Calculated properties

According to r²SCAN, Ba6In2ON in Fm-3m, No. 225 has a density of 5.283 g/cm³, a mean distance to the nearest neighbour of 2.988 Å, a lattice constant a of 11.09 Å, a mean distance from O to its 6 nearest neighbours of 2.793 Å and a mean distance from N to its 6 nearest neighbours of 2.750 Å. At the r²SCAN+D3(BJ) level, K2ThI5Br in Cm shows a density of 4.000 g/cm³, a mean distance to the nearest neighbour of 3.078 Å, a lattice constant a of 8.303 Å, a lattice constant b of 14.68 Å, a lattice constant c of 7.000 Å and a β of the conventional cell of 94.09 °. According to r²SCAN, Sc3Cu4Si2 in P-62m, No. 189 has a density of 5.334 g/cm³, a mean distance to the nearest neighbour of 2.523 Å, a lattice constant a of 6.385 Å, a lattice constant c of 3.925 Å and a mean distance from the Cu site to its first shell of neighbours of 2.731 Å. At the HSE06 level, Pb3HgS2Se2 in R3m, No. 160 shows a density of 8.108 g/cm³, a mean distance to the nearest neighbour of 2.872 Å, a lattice constant a of 4.231 Å, a lattice constant c of 41.39 Å and a mean distance from the Hg site to its 6 nearest neighbours of 2.881 Å. At the rVV10 level, Sn3S5Te in P31m, No. 157 shows a density of 4.672 g/cm³, a mean distance to the nearest neighbour of 2.644 Å, a lattice constant a of 6.626 Å, a lattice constant c of 6.020 Å and a mean distance from the Sn site to its 6 nearest neighbours of 2.695 Å. According to r²SCAN, rock-salt GaSb has a density of 6.721 g/cm³, a mean distance to the nearest neighbour of 2.871 Å, a lattice constant a of 5.741 Å and a shortest distance from Ga to another atom of 2.871 Å. Measurements on GaSb (zincblende, F-43m) find a density of 5610 kg/m³, or 5.61 g/cm³ (298 K). According to r²SCAN, TiCo3B in Pm-3m, No. 221 has a density of 7.434 g/cm³, a mean distance to the nearest neighbour of 2.029 Å, a lattice constant a of 3.747 Å and a mean distance from the Ti site to its 12 nearest neighbours of 2.649 Å. At the r²SCAN level, SrMgCu2Ag2 in P-3m1, No. 164 shows a density of 6.105 g/cm³, a mean distance to the nearest neighbour of 2.762 Å, a lattice constant a of 4.449 Å, a lattice constant c of 7.215 Å and a mean distance from the Ag site to its 7 nearest neighbours of 2.735 Å. At the r²SCAN level, Be3CdS3Se in R3m, No. 160 shows a density of 3.736 g/cm³, a mean distance to the nearest neighbour of 2.180 Å, a lattice constant a of 3.619 Å, a lattice constant c of 36.99 Å and a mean distance from the Cd site to its 4 nearest neighbours of 2.535 Å. At the HSE06 level, CGe2Si5 in I-42m, No. 121 shows a density of 3.508 g/cm³, a mean distance to the nearest neighbour of 2.107 Å, a lattice constant a of 5.216 Å, a lattice constant c of 10.36 Å and a mean distance from the C site to its 4 nearest neighbours of 1.948 Å. According to r²SCAN, ZnHg3SeTe3 in R3m, No. 160 has a density of 7.271 g/cm³, a mean distance to the nearest neighbour of 2.709 Å, a lattice constant a of 4.499 Å, a lattice constant c of 44.12 Å and a mean distance from the Zn site to its 4 nearest neighbours of 2.696 Å. According to r²SCAN, KNa3C4N4 in Pm, No. 6 has a density of 1.009 g/cm³, a mean distance to the nearest neighbour of 1.615 Å, a lattice constant a of 7.942 Å, a lattice constant b of 4.395 Å, a lattice constant c of 10.04 Å and a β of the conventional cell of 94.90 °. At the r²SCAN level, ZnCd2Al2S6 in P1, No. 1 shows a density of 3.494 g/cm³, a mean distance to the nearest neighbour of 2.298 Å, a lattice constant a of 6.844 Å, a lattice constant b of 6.866 Å, a lattice constant c of 7.361 Å and a mean distance from the S site to its first shell of neighbours of 2.390 Å. At the r²SCAN+rVV10 level, ordered Sn0.25Ge0.75Te in P3m1, No. 156 shows a density of 5.476 g/cm³, a mean distance to the nearest neighbour of 2.774 Å, a lattice constant a of 8.004 Å, a lattice constant c of 4.629 Å, a mean distance from Ge to its 3 nearest neighbours of 2.756 Å and a mean distance from Sn to its 3 nearest neighbours of 2.927 Å. According to r²SCAN, ordered CaSe0.5Te0.5 in P4/mmm, No. 123 has a density of 4.027 g/cm³, a mean distance to the nearest neighbour of 3.092 Å, a lattice constant a of 4.373 Å, a lattice constant c of 6.184 Å and a shortest distance from Ca to another atom of 3.092 Å. At the r²SCAN level, ZrMo3Ge2 in I4mm, No. 107 shows a density of 8.517 g/cm³, a mean distance to the nearest neighbour of 2.683 Å, a lattice constant a of 3.889 Å, a lattice constant c of 13.52 Å and a mean distance from the Mo site to its first shell of neighbours of 2.733 Å. According to r²SCAN, MgCd3Zr4Zn4 in I4mm has a density of 7.060 g/cm³, a mean distance to the nearest neighbour of 2.871 Å, a lattice constant a of 4.394 Å, a lattice constant c of 24.07 Å, a mean distance from Mg to its 12 nearest neighbours of 3.012 Å and a mean distance from Cd to its 12 nearest neighbours of 3.013 Å. According to r²SCAN, SrLa2O4 in Fd-3m, No. 227 has a density of 5.188 g/cm³, a mean distance to the nearest neighbour of 2.450 Å, a lattice constant a of 10.32 Å and a mean distance from the La site to its 6 nearest neighbours of 2.444 Å. At the r²SCAN level, palmierite-type Ba3Nb2O8 shows a density of 5.318 g/cm³, a mean distance to the nearest neighbour of 2.030 Å, a lattice constant a of 6.062 Å, a lattice constant c of 21.36 Å and a mean distance from the Nb site to its 4 nearest neighbours of 1.849 Å. In experiments on it, a = 6.048, c = 21.289 Å (diffraction). According to r²SCAN, LaLuInF7 in Amm2, No. 38 has a density of 5.104 g/cm³, a mean distance to the nearest neighbour of 2.267 Å, a lattice constant a of 4.379 Å, a lattice constant b of 7.194 Å, a lattice constant c of 11.60 Å and a mean distance from the La site to its 7 nearest neighbours of 2.359 Å. At the r²SCAN level, WV in Pm-3m shows a density of 13.52 g/cm³, a mean distance to the nearest neighbour of 2.656 Å, a lattice constant a of 3.066 Å and a mean distance from the W site to its 8 nearest neighbours of 2.656 Å. According to r²SCAN, AuAlTe2 in R-3m has a density of 6.702 g/cm³, a mean distance to the nearest neighbour of 2.629 Å, a lattice constant a of 4.117 Å, a lattice constant c of 24.26 Å and a mean distance from the Te site to its 4 nearest neighbours of 2.739 Å. At the r²SCAN level, Al2Cu in I41/amd shows a density of 4.401 g/cm³, a mean distance to the nearest neighbour of 2.575 Å, a lattice constant a of 2.782 Å, a lattice constant c of 22.91 Å and a shortest distance from Cu to another atom of 2.575 Å. Experiment gives Al2Cu (khatyrkite, I4/mcm) a density of 4.42 g/cm³ (calculated from X-ray cell, natural crystal with minor Zn). At the r²SCAN level, Ni6FeSb in Cmmm, No. 65 shows a density of 9.354 g/cm³, a mean distance to the nearest neighbour of 2.501 Å, a lattice constant a of 5.119 Å, a lattice constant b of 7.113 Å, a lattice constant c of 5.166 Å and a mean distance from the Fe site to its 12 nearest neighbours of 2.533 Å.